| Formula | Symmetry | System | Method | Remark | Result | expt. |
|---|---|---|---|---|---|---|
| α-As2Te3 | C2/m | - | MS0 | - | calculated largest energy gap near the Fermi level 0.405 eV; calculated electronic gap between occupied and empty levels 0.405 eV | band gap = 1.0 eV (monoclinic, 0 K) |
| intermetallic CoAuSn4 | P4/mmm | (101) face, 14.8 Å thick | HSE06 | - | work function 4.26 eV | - |
| GdAlO3 perovskite | Pnma | Cd substituting for Al, 1 in 8 | HSE06 | - | calculated largest energy gap near the Fermi level 5.625 eV; M_tot per cell 57 Bohr magnetons; largest local spin magnetic moment μ_spin 6.939 Bohr magnetons | undoped GdAlO3 (Pnma): optical gap = 7.08 eV (host exciton energy) |
| MgCdZn2Se4 | P3m1 | - | r2SCAN | - | a-axis lattice constant 4.128 Å; cell length c 13.61 Å | - |
| TiTaO4 | P2/c | (001) surface, 10.0 Å film | r2SCAN+rVV10 | - | largest local spin magnetic moment μ_spin 0.780 Bohr magnetons | - |
| beta-strontium orthosilicate | P21/c | substitutional In on the Si site, sublattice concentration 1/4 | PBEsol | - | ΔE_sub 7.91 eV | - |
| intermetallic CoNiCuAl | F-43m | (110) face, 4.0 Å thick | EAM (force field) | - | surface energy γ 1.43 J m⁻² | - |
| zirconium titanium carbide Zr2TiC2 | C2/m | - | PBEsol+DMFT | - | largest lasting magnetic moment of any d shell in the paramagnetic regime 0.086 Bohr magnetons; largest instantaneous d-shell moment m_inst 1.537 Bohr magnetons; mass enhancement m*/m 1.072 | - |
| InAl3As2Sb2 | Cmm2 | - | PBEsol | - | Hill shear modulus 30.13 GPa; Young's modulus (Voigt–Reuss–Hill average) 77.10 GPa; Poisson's ratio (Voigt–Reuss–Hill average) 0.280; estimated Vickers hardness (empirical correlation) 4.549 GPa | - |
| CaCuO2 | Cmmm | - | HSE06 | - | calculated energy gap 0.00 eV | CaCuO2 (P4/mmm): band gap = 1.5 eV |
| yttrium cobalt phosphide YCo2P2 | P4/nmm | (100) face, 3.9 Å thick | r2SCAN | - | mean NN distance 2.316 Å; slab thickness d between the centres of the outermost atoms 2.865 Å; minimum distance between any two atoms 2.178 Å | - |
| strontium dithionate | R3 | freestanding sheet, N = 2 layers | HSE06+D3 | doubtful: the cells may differ in a second way, such as a distortion that only some of them made, so their differences needn't come from the stated change | calculated minimum direct band gap 7.260 eV | - |
| barium tungsten oxide Ba2WO5 | Pnma | substitutional P on the O site (site 3 of 4), sublattice concentration 1/20 | r2SCAN | - | a-axis lattice constant 7.529 Å; b 5.763 Å; cell length c 11.85 Å; avg. dopant–NN distance 2.431 Å; per-atom volume change ΔV/V0 4.763 % | - |
| V3AgS6 | R-3 | - | rMS-RPBEl | - | D(E) averaged from about 0.2 eV below to about 0.2 eV above EF 0.548 states/eV per atom | - |
| Ge3Si2C | P3m1 | neutral C monovacancy, cell size N_atoms = 24 | PBEsol | - | D(E) averaged from about 0.4 eV below to about 0.4 eV above EF 0.261 states/eV per atom | - |
| Ga3N2P | P3m1 | neutral Ga monovacancy (next to 1 N), 24-atom supercell, referenced to the pure elements | r2SCAN | - | defect formation energy 1.80 eV | - |
| Ag2GeSSe2 | Cmc21 | (100) face, 6.1 Å thick | r2SCAN+D3(BJ)-ATM | - | conduction band minimum below the vacuum level 4.14 eV | - |
| MgCd3Te2Se2 | Cmm2 | - | HSE06 | - | Hill shear modulus 15.45 GPa; Young's modulus (Voigt–Reuss–Hill average) 41.50 GPa; ΔH_mix relative to MgCd3Te4 (P-43m) and MgCd3Se4 (P-43m) 15.66 meV atom⁻¹; Poisson's ratio (Voigt–Reuss–Hill average) 0.343; isotropic aggregate VP 3.559 km/s; polycrystalline shear wave velocity 1.738 km/s | - |
| AgVO3 | P1 | Zn substituting for Ag (site 2 of 4), 1 in 8 | r2SCAN+D3(BJ)-ATM | - | M_tot per cell 1 Bohr magnetons; largest local spin magnetic moment μ_spin 0.663 Bohr magnetons | - |
| BaO8Cl2 | Fddd | neutral native O interstitial, cell size N_atoms = 44 | HSE06 | - | calculated largest energy gap near the Fermi level 6.503 eV; calculated electronic gap between occupied and empty levels 6.503 eV | - |
| intermetallic ScZnSn | Pnma | (010) face, 8.6 Å thick | r2SCAN | - | work function 4.29 eV | - |
| mitrofanovite Pt3Te4 | - | substitutional Se on the Te site (site 2 of 2), sublattice concentration 1/16 | HSE06+D3(BJ) | - | D(E) averaged from about 0.4 eV below to about 0.4 eV above EF 0.267 states/eV per atom | - |
| intermetallic Ti3Pd4 | I4/mmm | (101) face, 9.6 Å thick | rev-vdW-DF2 | - | D(E) averaged from about 0.2 eV below to about 0.2 eV above EF 0.770 states/eV per atom | - |
| hafnium nickel silicide HfNi2Si2 | I4/mmm | substitutional Ag on the Ni site, sublattice concentration 1/10 | r2SCAN | - | ΔE_sub 2.27 eV | - |